{"formula": "PdF4", "case": "thin film exposing the (100) face, ≈12 Å thick, F → Cl substitution at the outermost F sites", "xc": "r²SCAN", "remark": "doubtful: the gap is so narrow that the bands may be crossed or inverted", "computed band gap [eV]": 0.07}
{"formula": "MgInBr3", "sg": "Pnma", "case": "(010) face, slab thickness = 7.8 Å", "xc": "HSE06", "electron affinity [eV]": 2.72}
{"formula": "PrZn3P3", "sg": "P63/mmc", "case": "Ga replacing Zn (3-fold site), 1-in-18 replacement", "xc": "SevenNet-0 (machine-learned potential)", "substitution energy [eV]": -0.24}
{"formula": "ordered Mg0.2Cd0.6Hg0.2Te", "sg": "Cm", "case": "(010) face, slab thickness = 4.6 Å", "xc": "PET-OMat-S (machine-learned potential)", "surface energy [J/m²]": 0.16}
{"formula": "Nb2Mo2AlC3", "sg": "P63/mmc", "case": "W replacing Mo, 25% W doping", "xc": "rSCAN", "density of states within about 0.4 eV of the Fermi level [states/eV per atom]": 0.445}
{"formula": "V2CSn MAX phase", "sg": "P63/mmc", "case": "(11-20) surface, 7.7 Å film", "xc": "HISS", "computed band gap [eV]": 0.00}
{"formula": "BaPdSn3", "sg": "I4mm", "case": "neutral Pd-on-Sn antisite (8-fold site), 25-atom cell, from the pure elements", "xc": "r²SCAN", "formation energy [eV]": 0.53}
{"formula": "Ag2CO3", "sg": "P21/m", "xc": "r²SCAN", "computed widest gap near the Fermi level [eV]": 0.799, "computed gap between filled and empty levels [eV]": 0.799, "experimental value": "band gap = 2.5 eV (monoclinic)"}
{"formula": "cubic UNi2Sn", "case": "(110) face, slab thickness = 4.5 Å", "xc": "r²SCAN", "remark": "doubtful: it includes the strain energy of another functional's geometry", "surface energy [J/m²]": 1.13}
{"formula": "VO2(R)", "case": "Ge replacing O, 1-in-16 replacement", "xc": "LDA", "remark": "doubtful: it includes the strain energy of another functional's geometry", "substitution energy [eV]": 5.81}
{"formula": "ScCu4Al", "sg": "F-43m", "xc": "r²SCAN+SOC", "density of states within about 0.4 eV of the Fermi level [states/eV per atom]": 0.251}
{"formula": "Mg14YMn", "sg": "P-6m2", "case": "neutral Y on the Mg site (next to 10 Mg, 1 Mn and 1 Y), vs. pure elements, 32 atoms/cell", "xc": "HSE06", "remark": "doubtful: it includes the strain energy of another functional's geometry", "formation energy [eV]": 0.06}
{"formula": "Fe6ZrGe4", "sg": "R-3m", "case": "(0001) face, slab thickness = 19.7 Å", "xc": "SOGGA", "remark": "not the ground state; doubtful: it includes the strain energy of another functional's geometry", "surface energy [J/m²]": 1.94}
{"formula": "TaRuCoGa", "sg": "F-43m", "case": "(110) face, slab thickness = 6.4 Å", "xc": "HSE06", "density of states within about 0.2 eV of the Fermi level [states/eV per atom]": 0.236, "spin polarisation near the Fermi level [%]": 12.81, "largest spin moment on one atom [μB]": 1.633}
{"formula": "Ba5Bi2O2", "sg": "C2/m", "xc": "MACE-MPA-0 (machine-learned potential)", "formation energy [eV per atom]": -1.63}
{"formula": "Y3RuAl3Sn2", "sg": "P-62m", "case": "(10-10) face, slab thickness = 18.6 Å", "xc": "HSE06", "computed band gap [eV]": 0.00}
{"formula": "ordered NbWS3.5Te0.5", "sg": "Cm", "case": "Ta replacing Nb (6-fold site), 1-in-8 replacement", "xc": "r²SCAN+D3(BJ)", "lattice constant a [Å]": 25.98, "lattice constant b [Å]": 3.242, "lattice constant c [Å]": 5.723, "mean distance from the doped site to its 6 nearest neighbours [Å]": 2.450, "change in volume per atom [%]": 0.103}
{"formula": "B2 ScAg", "sg": "Pm-3m", "case": "(110) face, slab thickness = 9.6 Å", "xc": "PBEsol", "work function [eV]": 3.65}
{"formula": "SrNiF6", "sg": "R-3m", "xc": "HSE06", "lattice constant a [Å]": 7.179, "lattice constant c [Å]": 6.662, "density [g/cm³]": 4.361, "mean distance to the nearest neighbour [Å]": 1.877, "shortest distance between two atoms [Å]": 1.764, "experimental value": "a = 7.074, c = 6.656 Å (diffraction)"}
{"formula": "TaVSi2As2", "sg": "P4mm", "case": "neutral As on the Si site, 24 atoms per supercell", "xc": "PBEsol+DMFT", "largest lasting moment of a d shell in the paramagnet [μB]": 0.130, "largest instantaneous moment of a d shell [μB]": 1.815}
{"formula": "MoIr3", "sg": "P63/mmc", "case": "Ca substituting for Ir, 1 in 18", "xc": "r²SCAN", "substitution energy [eV]": 2.70}
{"formula": "BaAu4As2", "sg": "C2/m", "case": "(100) face, slab thickness = 12.0 Å", "xc": "rVV10", "remark": "doubtful: it includes the strain energy of another functional's geometry", "surface energy [J/m²]": 0.73}
{"formula": "Sc5TiRu6", "sg": "Cmmm", "case": "neutral Ru-on-Sc antisite (site 3 of 3), 36-atom cell", "xc": "HSE06", "density of states within about 0.4 eV of the Fermi level [states/eV per atom]": 0.439}
{"formula": "Co2PtNi2Al3", "sg": "Cmmm", "case": "neutral Ni vacancy, 32-atom cell", "xc": "mBEEF", "density of states within about 0.4 eV of the Fermi level [states/eV per atom]": 0.751}